AgHgO in P4/mmm, no. 123 by DFT-PBEsol (remark: without LO-TO splitting) → highest zone-center phonon frequency 449 cm⁻¹
GeO6Si2 in C2, no. 5, uniaxially strained by -2% along [001] by DFT-PBE (remark: without LO-TO splitting) → highest zone-center phonon frequency 1081 cm⁻¹
CsPbClBr2 in P4/mmm by PET-OMAD-S (machine-learned potential) (remark: without LO-TO splitting) → highest zone-center phonon frequency 132 cm⁻¹
InSe, two-dimensional (2D) nanosheet, +2% equibiaxial in-plane strain by DFT-PBE (remark: without LO-TO splitting) → highest zone-center phonon frequency 208 cm⁻¹
cubic perovskite BaO3Ru, at p = 4 GPa by MACE-MPA-0 (machine-learned potential) (remark: without LO-TO splitting) → highest zone-center phonon frequency 484 cm⁻¹ [experiment: BaO3Ru (9-layer polytype, R-3m) at ambient pressure: highest zone-centre phonon = 625 cm⁻¹ (single crystal, 300 K, Raman scattering)]
InLuO7Si2 in C2, no. 5 by MACE-MPA-0 (machine-learned potential) (remark: without LO-TO splitting) → highest zone-center phonon frequency 1076 cm⁻¹
In2N4ScY in Pmmm, no. 47, uniaxially strained by +3% along [001], zero transverse strain by PET-MAD-S 1.6 (machine-learned potential) (remark: without LO-TO splitting) → highest zone-center phonon frequency 556 cm⁻¹
ordered Cs0.5K0.5Cl in R-3m, no. 166, under biaxial strain of -0.5% in the (0001) plane by DFT-PBEsol (remark: without LO-TO splitting) → highest zone-center phonon frequency 144 cm⁻¹
S in P3_221, no. 154 by DFT-PBE (remark: without LO-TO splitting) → highest zone-center phonon frequency 487 cm⁻¹ [experiment: S (orthorhombic (rhombic), Fddd): highest zone-centre phonon = 477 cm⁻¹ (100 K, Raman-active Ag internal mode, Raman scattering)]
ordered In0.5Al0.5Sb in P3m1, no. 156, uniaxially strained by +2% along [11-20] by DFT (LDA) (remark: without LO-TO splitting) → highest zone-center phonon frequency 311 cm⁻¹
Sb2Te3, sheet, +0.8% uniaxial strain along a shortest lattice vector by DFT-PBE (remark: without LO-TO splitting) → highest zone-center phonon frequency 169 cm⁻¹
ClHNa2 in P4/mbm, no. 127 by PET-OMAD-S (machine-learned potential) (remark: without LO-TO splitting) → highest zone-center phonon frequency 790 cm⁻¹